Computed values

Pb2BiTaO6 (Amm2) by hybrid DFT (HSE06) → calculated band gap 2.54 eV
aluminum antimonate (P3_121, No. 152), (0001)-plane biaxial strain: -1.5% by DFT (PBE) → calculated band gap 2.72 eV
Ca1 Ni5 Sr1 Zn5 (Cmm2, No. 35), uniaxial strain ε = -1.5% along [100] by DFT (LDA) → calculated band gap 0.00 eV
Ni3 O6 S1 (R3, No. 146), (0001)-plane biaxial strain: +1.5% by hybrid DFT (HSE06) (remark: not the ground state) → calculated band gap 2.97 eV
Cd4 Cl1 I1 P6 (C2, No. 5), (010) in-plane biaxial strain of +1.6%, no out-of-plane cell relaxation by GLLB-SC → calculated band gap 1.94 eV
Al1 Mo3 Nb3 Pt1 (R3, No. 146), uniaxial strain ε = -1% along [0001] by RPBE+SOC → calculated band gap 0.00 eV
Ba2ScTaO6 (Pmm2), -1.5% uniaxial strain along [100] by DFT (r2SCAN) → calculated band gap 1.88 eV [observed: unstrained Ba2ScTaO6 (Fm-3m): band gap = 4.66 eV (powder, diffuse reflectance)]
CdZnCl2Br2 (Cm), +3% biaxial strain in the (100) plane, other dimensions held by HSE06@PBE → calculated band gap 4.11 eV
N2 V1 W1 (P6_3/mmc, No. 194), uniaxial strain ε = +2.4% along [11-20] by DFT (PBE) → calculated band gap 0.00 eV
lithium bismuthide (P6_3/mmc, No. 194), uniaxial strain ε = -1.6% along [0001] by GW (G0W0 from PBE) → calculated band gap 0.85 eV [observed: unstrained Li3Bi (Fm-3m): band gap = 0.7 eV (thermal gap)]
pyrite-type platinum diphosphide, (001)-plane biaxial strain: +3% by GW (G0W0 from PBE) → calculated band gap 1.41 eV
water (P4_2nm, No. 102), uniaxial strain ε = +2.4% along [001] by hybrid DFT (HSE06) → calculated band gap 7.56 eV [observed: unstrained H2O (ice, P63/mmc): optical gap = 7.4 eV (ultraviolet absorption edge)]
As6 Ca5 Ga2 (Pbam, No. 55), (100)-plane biaxial strain: +2.4% by DFT (r2SCAN) → calculated band gap 0.37 eV
AlBN2 (P-6m2) by HSEsol → calculated band gap 3.53 eV
Cu2 Pt1 (C2/m, No. 12), (001)-plane biaxial strain: +3% by DFT (LDA) → calculated band gap 0.00 eV
C5 Si3 Ta2 (I-4m2, No. 119) by DFT (PBEsol) → calculated band gap 0.00 eV
Ga1 In1 S1 Se1, freestanding sheet, ε_biax = +1.5% in plane by hybrid DFT (HSE06) → calculated band gap 2.44 eV
S1 Se1 Sn2 (Pmn2_1, No. 31) by r²SCANh → calculated band gap 1.37 eV
sodium lanthanum titanate (I-42m, No. 121), (001)-plane biaxial strain: -1.2% by hybrid DFT (HSE06) → calculated band gap 3.61 eV
Al1 In3 O6 (R3, No. 146), uniaxial strain ε = +0.75% along [1-100] by DFT (PBEsol) → calculated band gap 1.68 eV
epsilon-cobalt monosilicide, (111)-plane biaxial strain: +2.4% by B3LYP (remark: doubtful: the step to a band edge, which was taken from another method's bands, may not hold here) → calculated band gap 0.56 eV
Cd1 Mg1 Te3 Zn1 (P3m1, No. 156), (0001)-plane biaxial strain: -0.5% by DFT (PBE) → calculated band gap 0.98 eV
SC16 GaAs (Pa-3), at 3 GPa by DFT (PBE) → calculated band gap 0.00 eV [observed: GaAs (sphalerite, F-43m) at ambient pressure: band gap = 1.43 eV (at Γ)]
thiogallate-type cadmium thioaluminate, (110)-plane biaxial strain: +2% by HSE06@PBE → calculated band gap 3.83 eV [observed: unstrained CdAl2S4 (I-4): band gap = 3.82 eV (single crystal, 295 K, transmittance and reflectance)]
ScInGa2O6 (R3) by DFT (PBE) → calculated band gap 2.79 eV
O4 Si1 Sn1 (I4_1md, No. 109) by PBE0 → calculated band gap 4.69 eV
molybdenum ditelluride, freestanding sheet, ΔL/L0 = +4.5% along the in-plane direction orthogonal to a shortest lattice vector, other dimensions clamped by HSE06@PBE → calculated band gap 1.45 eV
PtNi3Si4 (R3) by DFT (r2SCAN) → calculated band gap 0.00 eV
rhenium ditelluride (Pa-3, No. 205) by SCAN → calculated band gap 0.00 eV
wurtzite boron nitride, (0001) in-plane biaxial strain of +1.5%, no out-of-plane cell relaxation by GW (G0W0 from PBE) → calculated band gap 6.87 eV [observed: unstrained BN (phase not stated): band gap = 6.0 eV (indirect)]
hexagonal indium nitride by r²SCAN0 → calculated band gap 1.59 eV [observed: band gap = 0.67 eV (wurtzite, 300 K)]
zinc chromite (I4_1/amd, No. 141) by PBEsol0 → calculated band gap 4.96 eV